Computed values

PdBr2 (palladium dibromide) (R-3m) | r²SCAN+rVV10 | cell volume per atom 24 A^3/atom; vs experiment: PdBr2 (C2/c): volume = 27.39 Å³/atom (diffraction)
Ni4GaGeAl2 (P4/mmm), 1 + 1 superlattice | r2SCAN | average DOS within approximately ±0.4 eV of the Fermi level 0.374 states/eV per atom
Li2AgSb (F-43m) | revTPSS (remark: doubtful: it includes the strain energy of another functional's geometry) | E_f -0.4 eV atom⁻¹
Al2AsBi (P-4m2) | revPBE (remark: doubtful: it includes the strain energy of another functional's geometry) | E_f -0.2 eV atom⁻¹
PtAu4 (R-3m) | PBEsol | E_f 0.0 eV atom⁻¹
HfSeTe, sheet, two layers, parallel, Te over Te | r2SCAN | calculated E_gap 0.0 eV
HfZrSn2O8 (C222) | PBE (remark: doubtful: it includes the strain energy of another functional's geometry) | E_f -2.5 eV atom⁻¹
HfZrCN (P-6m2), 4:4 superlattice | PBE | average DOS within approximately ±0.4 eV of the Fermi level 0.247 states/eV per atom